Calculated properties

[optB88-vdW] NbSiC₂ (P3m1, trigonal): density of states N(E) averaged over approximately E_F ± 0.2 eV = 0.250 states/eV per atom
[vdW-DF-C09] CuCdPI (Pmm2), at 1 GPa: density of states N(E) averaged over approximately E_F ± 0.2 eV = 0.419 states/eV per atom, average band velocity magnitude at E_F = 4.445 10⁵ m/s
[PBE+D3(BJ)] CuAlAsI (R3m, rhombohedral), keeping the CuAlAsBr lattice: density of states N(E) averaged over approximately E_F ± 0.2 eV = 0.331 states/eV per atom, average band velocity magnitude at E_F = 8.092 10⁵ m/s
[r²SCAN+rVV10] MoSnS₂Te₂, 2D form, keeping the MoReS₂Te₂ lattice: density of states N(E) averaged over approximately E_F ± 0.2 eV = 0.400 states/eV per atom
[revTPSS] cubic CoPb₂TeO₆ (remark: not the ground state): density of states N(E) averaged over approximately E_F ± 0.2 eV = 0.672 states/eV per atom, spin polarisation in the vicinity of the Fermi level = -97.73 %, largest atomic spin magnetic moment = 2.533 μB [expt.: CoPb2TeO6 (P21/c): ordered moment 2.43 μB (for Co, at 5 K, by neutron diffraction, on a powder)]
[rSCAN] HfZrC₂ (P4/mmm, tetragonal), -4.5% strain along [100], no Poisson relaxation: density of states N(E) averaged over approximately E_F ± 0.2 eV = 0.120 states/eV per atom
[DFT-PBEsol] LiAu₆Cd (P4/mmm, tetragonal), strained +4.5% in shear between [110] and [001] (remark: doubtful): density of states N(E) averaged over approximately E_F ± 0.2 eV = 0.292 states/eV per atom
[DFT-PBEsol] L12 Pt₃Sn, at p = 2.5 GPa: density of states N(E) averaged over approximately E_F ± 0.2 eV = 0.298 states/eV per atom, average band velocity magnitude at E_F = 3.129 10⁵ m/s
[DFT-r2SCAN] Ag (Im3̄m, cubic): density of states N(E) averaged over approximately E_F ± 0.2 eV = 0.264 states/eV per atom, average band velocity magnitude at E_F = 14.60 10⁵ m/s
[DFT (LDA)] Sc3CoBC3 (Cm), -1.5% uniaxial strain along [100]: density of states N(E) averaged over approximately E_F ± 0.2 eV = 0.507 states/eV per atom, elastic strain energy = 2.420 meV/atom, longitudinal stress in uniaxial tension (+) or compression (−) = -4.248 GPa
[rVV10] MoRuSe₂Te₂ (P2/m, monoclinic), at p = 1 GPa: density of states N(E) averaged over approximately E_F ± 0.2 eV = 0.446 states/eV per atom
[SCAN] RhCuAl₄ (Cmmm, orthorhombic): density of states N(E) averaged over approximately E_F ± 0.2 eV = 0.388 states/eV per atom
[BLYP] TiOHCl (Pmm2): density of states N(E) averaged over approximately E_F ± 0.2 eV = 0.312 states/eV per atom, average band velocity magnitude at E_F = 2.251 10⁵ m/s, spin polarisation in the vicinity of the Fermi level = 41.41 %, largest atomic spin magnetic moment = 1.437 μB
[DFT-r2SCAN] Li₃Pb (Fm3̄m, cubic): density of states N(E) averaged over approximately E_F ± 0.2 eV = 0.314 states/eV per atom, average band velocity magnitude at E_F = 8.612 10⁵ m/s
[DFT-r2SCAN] HfZrW₂Mo₂ (Imm2, orthorhombic), at p = 9 GPa: density of states N(E) averaged over approximately E_F ± 0.2 eV = 0.438 states/eV per atom
[DFT-PBE] PtAg₄ (Im3̄m, cubic): density of states N(E) averaged over approximately E_F ± 0.2 eV = 0.261 states/eV per atom